Task: estimate the vdW-DF3-opt2 result for Ta2Pd (P4/nmm, #129).
Answer: volume per atom 16.9 Å³ per atom

Q: What does MACE-MPA-0 (machine-learned potential) give for PbGeSi6 (Cm, #8)?
A: The volume per atom is 22.9 Å³ per atom.

Q: What does DFT (PBEsol) give for Pd5In (R32)?
A: The formation energy from the elements is -0.30 eV/atom.

Task: estimate the DFT (r2SCAN) result for YZn2Ga2 (I4/mmm, #139).
Answer: formation energy from the elements -0.48 eV/atom

Q: What does DFT (r2SCAN) give for Be3HgTe4 (P-43m, #215) (remark: doubtful)?
A: The average high-frequency dielectric constant is 8.161 and the directionally averaged long-wavelength refractive index is 2.857.

Task: estimate the HISS result for Li2PbGeCl6 (R3, #146).
Answer: elastic stiffness constant C13 5.20 GPa, elastic stiffness constant C33 19.40 GPa, elastic stiffness constant C44 5.48 GPa, polycrystalline Poisson's ratio ν (Hill average) 0.290, longitudinal wave velocity of the polycrystalline aggregate 2.556 km/s and transverse elastic wave velocity in the polycrystal 1.391 km/s

Q: What does PET-OMAD-S (machine-learned potential) give for NaIrSe2 (R-3m, #166)?
A: The min. optical phonon freq. at Γ (imag. as negative) is 108.1 cm^-1, the average κ_L at room temperature is 3.602 W/m·K, the κ_lat ⊥ c at room temperature is 4.975 W/m·K, the phonon thermal conductivity along the c-axis at room temperature is 0.857 W/m·K and the direction-averaged lattice contribution to the thermal conductivity at room temperature with every element isotopically pure is 3.638 W/m·K.

Task: estimate the MACE-MPA-0 (machine-learned potential) result for BaNi3Cu2 (P6/mmm, #191).
Answer: bulk modulus B_0 86 GPa

Q: What does DFT (r2SCAN) give for VPt (P4/mmm, #123) (-1% uniaxial strain along [001])?
A: The DOS near E_F (about ±0.2 eV) is 0.626 states/eV per atom, the avg. Fermi velocity v_F is 4.839 10⁵ m/s, the E(ε) − E(0) is 1.796 meV/atom and the σ (uniaxial, tension positive) is -3.929 GPa.

Task: estimate the DFT (PBEsol) result for Co2ZnSn (Fm-3m).
Answer: volume per atom 12.9 Å³ per atom

Q: What does PET-OMat-S+D3(BJ) (machine-learned potential) give for CuBiS2 (Pnma) (-1.6% uniaxial strain along [001])?
A: The volume per atom is 21.2 Å³ per atom.
In experiments on unstrained CuBiS2 (Pnma), the volume is 21.81 Å³/atom (diffraction).

Task: estimate the SCAN+rVV10 result for ordered SnSe1.75S0.25 (R3m, #160) (remark: doubtful).
Answer: harmonic mean of the directional hole effective masses 0.750 m_e

Q: What does DFT (PBEsol) give for ZrMoSi (Pnma, #62) (remark: without LO-TO splitting)?
A: The highest phonon wavenumber at q = 0 (without LO–TO splitting) is 406 cm^-1.

Q: What does DFT (PBEsol) give for YCrF6 (R-3, #148) (-4.5% biaxial strain in the (0001) plane, other dimensions held)?
A: The highest spin magnetic moment among all atomic sites is 2.492 μB, the E(ε) − E(0) is 1.681 meV/atom and the mean in-plane stress σ_∥ (positive = tensile) is -0.489 GPa.

Task: estimate the hybrid DFT (HSE06) result for ordered Hf0.5Zr1.5Pd (P4mm, #99).
Answer: formation energy from the elements -0.57 eV/atom

Task: estimate the DFT (r2SCAN) result for Hf2Zr3Ga (P4/mmm, #123).
Answer: DOS near E_F (about ±0.2 eV) 1.166 states/eV per atom, polarization-averaged intraband plasma energy 4.295 eV, Drude plasma frequency for light polarized in the basal plane 4.656 eV, c-axis Drude plasma frequency 3.463 eV, mean ρ_0 × λ over crystal directions 10.34 10⁻¹⁶ Ω m² and basal-plane resistivity scaling figure of merit (ρ_0λ) 8.523 10⁻¹⁶ Ω m²

Task: estimate the hybrid DFT (HSE06) result for RuCu (Pmma).
Answer: volume per atom 12.8 Å³ per atom

Q: What does BEEF-vdW give for AlBN2 (Pmn21) (-1.5% biaxial strain in the (001) plane, other dimensions held)?
A: The calculated minimum direct band gap is 4.925 eV.

Q: What does HISS give for SrMgPd2 (R-3m) (remark: without LO-TO splitting)?
A: The highest phonon wavenumber at q = 0 (without LO–TO splitting) is 267 cm^-1.

Q: What does DFT (r2SCAN) give for Cs2P2SO5 (Imm2, #44) (remark: without LO-TO splitting)?
A: The highest phonon wavenumber at q = 0 (without LO–TO splitting) is 1255 cm^-1.

Q: What does DFT (r2SCAN) give for TiPdGe (P-62m, #189)?
A: The formation energy from the elements is -0.71 eV/atom.

Q: What does DFT (PBEsol) give for LaNiCuSi (P-6m2) (remark: doubtful)?
A: The c-axis electron-phonon resistivity at room temperature is 97.16 uOhm cm.

Task: estimate the DFT (PBEsol) result for Mg2AsN3 (Cmc2_1, #36).
Answer: bulk modulus B_0 135 GPa

Q: What does evGW0@r2SCAN give for CsCd4As3 (P4/mmm, #123)?
A: The calculated bandgap is 0.66 eV.

Q: What does DD-PBE0 give for β-cristobalite SiO2 (I-42d, #122)?
A: The calculated bandgap is 10.54 eV.
Experiment gives SiO2 (phase not stated) a band gap of 9.0 eV (indirect).

Q: What does DFT (r2SCAN) give for Ag2MgGeSeTe3 (Cm, #8)?
A: The min. optical phonon freq. at Γ (imag. as negative) is 32.61 cm^-1.

Q: What does AM05 give for MgBaSi (P4/nmm, #129)?
A: The DOS near E_F (about ±0.2 eV) is 0.763 states/eV per atom.

Task: estimate the r2SCAN+rVV10 result for MnNi3Ga2 (P-3m1, #164) (-1.5% biaxial strain in the (0001) plane).
Answer: calculated bandgap 0.00 eV

Task: estimate the DFT (r2SCAN) result for Al3P2As (P3m1, #156) (at 3 GPa) (remark: without LO-TO splitting).
Answer: highest phonon wavenumber at q = 0 (without LO–TO splitting) 461 cm^-1

Task: estimate the hybrid DFT (HSE06) result for LaLuAg2Cu2Zn6 (Imm2) (+0.8% biaxial strain in the (010) plane).
Answer: DOS near E_F (about ±0.4 eV) 0.407 states/eV per atom, E(ε) − E(0) 1.025 meV/atom and mean in-plane stress σ_∥ (positive = tensile) 1.102 GPa

Q: What does PET-OMAD-S (machine-learned potential) give for PtCu4 (I4/m, #87)?
A: The min. optical phonon freq. at Γ (imag. as negative) is 130.3 cm^-1.

Task: estimate the DFT (r2SCAN) result for Ba6ZrTe3Se5 (Fmm2, #42).
Answer: formation energy from the elements -2.06 eV/atom